Computed values

formula  symmetry  system  method  remark  result  observed
Sr$_{2}$Ga$_{2}$Al$_{2}$Te$_{5}$S$_{3}$  P1  -  DFT-PBEsol  -  bulk modulus B$_{0}$ 28 GPa  -
InBiTa$_{2}$O$_{8}$  P$\bar{1}$  under biaxial strain of -1.6% in the (001) plane  MACE-MPA-0 (machine-learned potential)  -  lowest zone-centre optic mode frequency (negative when imaginary) 51.75 1/cm  -
BeCu$_{2}$Cl$_{4}$  I$\bar{4}$2m  under 4 GPa  DFT-HSE06  -  lattice parameter a 5.195 Å; crystal density 3.514 g/cm3; average nearest-neighbor distance ⟨d$_{NN}$⟩ 2.088 Å; minimum first-shell distance around Cl 2.005 Å; longest Cl–neighbour distance in the first coordination sphere 2.294 Å; relative volume variation -11.14 %  -
MnRh$_{2}$  C2/m  -  DFT-PBEsol  not the ground state; without LO-TO splitting  highest Γ-point phonon frequency 251 1/cm  -
ZrTi2AgN  P4/mmm  +2% uniaxial strain along [110], other dimensions held  r2SCAN+D3(BJ)+SOC  -  electronic DOS in a window of about ±0.2 eV centered on the Fermi energy 0.787 states/eV per atom; ΔE vs. the undeformed cell 5.414 meV/atom; uniaxial stress (+ tensile, − compressive) 5.725 GPa  -
BaBi$_{2}$ZrO$_{6}$  R$\bar{3}$  under 1.5 GPa  DFT-PBEsol  -  lowest zone-centre optic mode frequency (negative when imaginary) 56.24 1/cm; one-third of the trace of the high-frequency dielectric tensor 5.257; n$_{avg}$ (long-wavelength limit, mean over directions) 2.293; birefringence (n$_{e}$ − n$_{o}$) -0.057  -
Ti$_{3}$Ru  Immm  under biaxial strain of -1% in the (001) plane  PET-MAD-S 1.6 (machine-learned potential)  without LO-TO splitting  highest Γ-point phonon frequency 287 1/cm  -
calcium indium oxide  Cmcm  same cell size and shape as CaSc$_{2}$O$_{4}$  GW (G0W0@r2SCAN)  -  calculated minimum vertical band gap 3.947 eV  unstrained CaIn2O4 (Pnma): band gap 3.2 eV (powder, approximate, RuO2-loaded photocatalyst)
LuBrI$_{2}$  P2$_{1}$/m  -  DFT-r2SCAN  doubtful  hole effective mass (harmonic mean over directions) 4.254 m₀  -
FrPtClF$_{5}$  Cm  -  DFT-r2SCAN  doubtful: the cell and its end members may not have kept one structure  excess enthalpy over a mechanical mixture of R$\bar{3}$m FrPtF$_{6}$ and R$\bar{3}$m FrPtCl$_{6}$ -6.617 meV/atom  -
YHBrI  P6$_{3}$mc  under 3 GPa  GW (G0W0@HSE06)  -  calculated minimum vertical band gap 5.043 eV  -
YRuGeSi2  Fmm2  -  PBEsol+DMFT  -  calculated energy gap 0.00 eV  -
TaWSe$_{3}$S  Pm  under biaxial strain of +1.5% in the (001) plane  DFT-r2SCAN  -  electronic DOS in a window of about ±0.2 eV centered on the Fermi energy 0.446 states/eV per atom  -
TaMo$_{2}$  P4/mmm  -  PET-OMat-S (machine-learned potential)  -  cell volume per atom 16.5 Å³/atom  -
SnSi$_{4}$Ge$_{5}$  R3m  -  DFT-r2SCAN  -  heat of formation 0.06 eV/atom  -
SrRuHgH$_{6}$  R3m  -  DFT-PBEsol  doubtful  conduction-band effective mass 1.09 m₀  -
AgScPbO$_{4}$  I$\bar{4}$  -  MS1  -  cell volume per atom 19.2 Å³/atom  -
K$_{3}$AgAu$_{2}$Cl$_{6}$  C2/m  -  DFT-r2SCAN  -  conduction-band effective mass 0.67 m₀  -
Fe3CoSn8  P422  -  DFT-PBEsol  not the ground state; doubtful: the cell isn't fully relaxed  bulk modulus B$_{0}$ 104 GPa  -
La$_{2}$AuAg$_{3}$  Pmm2  under 4 GPa  DFT-HSE06  -  electronic DOS in a window of about ±0.2 eV centered on the Fermi energy 0.658 states/eV per atom  -
Cu$_{2}$CdSiO$_{4}$  C2/m  same cell size and shape as Cu$_{2}$ZnSiO$_{4}$  vdW-DF  -  calculated minimum vertical band gap 1.380 eV  -
PtSe2  Pnnm  -  DFT-r2SCAN  -  cell volume per atom 21.0 Å³/atom  PtSe2 (P-3m1): volume 20.18 Å³/atom (diffraction)
Cs$_{6}$B$_{2}$SO$_{5}$  Pm  -  DFT-HSE06  doubtful: it includes the strain energy of another functional's geometry  excess enthalpy over a mechanical mixture of P63/m Cs$_{3}$BO$_{3}$ and P63/m Cs$_{3}$BS$_{3}$ 1.202 meV/atom  -
Ba$_{3}$Ca$_{4}$O$_{7}$  Immm  -  SevenNet-0 (machine-learned potential)  -  lowest zone-centre optic mode frequency (negative when imaginary) -127.5 1/cm  -